Simulation summary

DFT (PBEsol) run on TiSn₃S₇Se, V_Sn[0] (next to 5 S and 1 Se) in a sheet, 36-atom simulation cell (remark: doubtful) finished: E_vac − E_VBM = 5.9 eV
DFT (PBEsol) run on Sb2S3, sheet, under -0.5% of biaxial strain in its plane finished: E_vac − E_VBM = 5.8 eV
PBEsol+D3(BJ) run on hexagonal gallium monophosphide, (112̄0) face, 7.7-Å-thick slab finished: E_vac − E_VBM = 5.6 eV [expt.: GaP (F-43m): ionisation energy = 6 eV (approximate)]
PBE+D3(BJ) run on ZrSn₂PtSe₈ [P2/m, monoclinic], sheet, 1 ML finished: E_vac − E_VBM = 5.7 eV
DFT-LDA run on AgGaNBr [R3m, rhombohedral], (112̄0) face, 10.0-Å-thick slab finished: E_vac − E_VBM = 6.5 eV
TPSS run on BiSbSe₂Te [R3̄m, rhombohedral], sheet, N = 3 layers finished: E_vac − E_VBM = 5.2 eV
DFT-LDA run on ZrGeTe4 [Cmc21], sheet, 2 layers finished: E_vac − E_VBM = 4.9 eV
DFT (PBEsol) run on tripotassium phosphide (K₃P) [P6₃/mmc, hexagonal], (101̄1) face, 8.9-Å-thick slab finished: E_vac − E_VBM = 2.1 eV
PW91 run on rock-salt magnesium monosulfide [Fm3̄m, cubic], (1 1 0) face, 9.2-Å-thick slab finished: E_vac − E_VBM = 5.0 eV
r2SCAN meta-GGA run on indium monophosphide (InP), (1 1 0) face, 12.6-Å-thick slab finished: E_vac − E_VBM = 5.4 eV [expt.: ionisation energy = 5.85 eV ((110) face, photoemission)]
DFT (PBEsol) run on α-quartz SiO2 [P3221], (0001) surface, 16.3 Å film finished: E_vac − E_VBM = 8.4 eV [expt.: SiO2 (amorphous): ionisation energy = 9.4 eV]
HSE06@PBE run on monoclinic NaOH [P21/m], (010) surface, 5.1 Å film finished: E_vac − E_VBM = 5.6 eV